Al4N2PAs in I-42m, no. 121 was studied in WC, where its volume equals 15.4 Å³ per atom. L12 PtFe3 in Pm-3m was studied in mBEEF, where its volume equals 12.8 Å³ per atom. Measurements on it find a volume of 12.97 Å³/atom (diffraction). Within vdW-DF2, Ti2W in I4/mmm, no. 139 (-1.5% biaxial strain in the (001) plane) is found to have a volume of 17.2 Å³ per atom. Within GGA-PBEsol, B20 RhGe is found to have a volume of 14.2 Å³ per atom. As measured, RhGe (Pnma) has a volume of 15.01 Å³/atom (diffraction). Within SCAN+rVV10, LiBeZrAu in F-43m, no. 216 is found to have a volume of 15.0 Å³ per atom. Within HSE, ScNi5 in F-43m (+1.6% biaxial strain in the (111) plane) is found to have a volume of 12.3 Å³ per atom. As measured, unstrained ScNi5 (P6/mmm) has a volume of 12.34 Å³/atom (diffraction). Within r²SCAN, Ga3AlP3As in Pmm2, no. 25 is found to have a volume of 20.9 Å³ per atom. Within rMS-RPBEl, Ta3In in P4/mmm, no. 123 (+0.8% uniaxial strain along [001]) is found to have a volume of 18.7 Å³ per atom. AlB4N5 in R3m, no. 160 (+1% biaxial strain in the (0001) plane) was studied in r²SCAN, where its volume equals 6.9 Å³ per atom. beta-HfNBr in R-3m, no. 166 was studied in r2SCAN+D3(BJ), where its volume equals 18.3 Å³ per atom. Experiment gives HfNBr (Pmmn) a volume of 21.12 Å³/atom (diffraction). Within OFR2, Na2Bi2O2SSe in P4mm, no. 99 is found to have a volume of 18.8 Å³ per atom. Within HSE, Rb4SSe in P4/mmm, no. 123 (+1% biaxial strain in the (001) plane) is found to have a volume of 42.0 Å³ per atom. YMnRuP2 in I-4m2, no. 119 was studied in HSE, where its volume equals 14.7 Å³ per atom. Au2HfCl2Br4 in C2/m, no. 12 was studied in GGA-PBEsol, where its volume equals 33.9 Å³ per atom. Within GGA-PBEsol, LuWO4 in P2/c, no. 13 (at 15 GPa) is found to have a volume of 10.8 Å³ per atom. Sr2GeO4 in P2_1/m, no. 11 (at 4 GPa) was studied in GGA-PBEsol, where its volume equals 14.6 Å³ per atom. InAsS in P2_1/m, no. 11 (+0.8% uniaxial strain along [100]) was studied in LDA, where its volume equals 20.8 Å³ per atom. Within GGA-PBEsol, BaCaNiSbO6 in F-43m, no. 216 is found to have a volume of 12.1 Å³ per atom. HfZrCTe in P-6m2, no. 187 was studied in LDA, where its volume equals 16.9 Å³ per atom. Within r2SCAN+D3(BJ), Sc2GeSe4 in R-3m, no. 166 is found to have a volume of 25.5 Å³ per atom. Within GGA-PBEsol, LiTiRhGe in F-43m is found to have a volume of 13.4 Å³ per atom. Within r²SCAN, In3Ga3P4As2 in P3m1 is found to have a volume of 23.8 Å³ per atom. NbTi3Si4 in Pmm2, no. 25 was studied in PET-OMat-S (machine-learned potential), where its volume equals 15.3 Å³ per atom. Ta2NbWO6 in R3, no. 146 was studied in PET-OMAD-S (machine-learned potential), where its volume equals 11.1 Å³ per atom.